## Mg2Zn [Fm-3m]
PBEsol results
total EPC strength λ: 0.294
electron mean free path at 300 K: 18.56 nm

## body-centered cubic Mo, +3% shear deformation between [001] and [110]
r2SCAN results
total EPC strength λ: 0.422
electron mean free path at 300 K: 13.16 nm
measured: Mo (bcc, Im-3m): electron–phonon coupling constant 0.41 (by McMillan's formula, Coulomb pseudopotential taken as 0.13)

## FeSi-type PtAl
PBEsol results
total EPC strength λ: 0.164
electron mean free path at 300 K: 17.66 nm

## B1 TaC
PBEsol results
total EPC strength λ: 0.760
electron mean free path at 300 K: 4.754 nm
measured: electron–phonon coupling constant 0.65 (rock salt, powder, by McMillan's formula, specific heat and Tc with McMillan formula)

## B2 CuPd
PBEsol results
total EPC strength λ: 0.114
electron mean free path at 300 K: 27.39 nm

## face-centered cubic Ag, at p = 20 GPa
r2SCAN results
total EPC strength λ: 0.092
electron mean free path at 300 K: 73.64 nm
measured: Ag (Fm-3m) at ambient pressure: electron–phonon coupling constant 0.1 (point-contact (transport-like) lambda, free-electron model, point-contact spectroscopy)

## rock-salt LaTe [Fm-3m], at 3 GPa
r2SCAN results
remark: doubtful
total EPC strength λ: 0.467

## Ta2VN3 [P-62m]
PBEsol results
remark: doubtful
total EPC strength λ: 0.227

## ZrOs [Pm-3m]
r2SCAN results
total EPC strength λ: 0.112
electron mean free path at 300 K: 57.24 nm

## fcc Pd, +1.12% shear deformation between [110] and [001]
r2SCAN results
total EPC strength λ: 0.396
electron mean free path at 300 K: 7.834 nm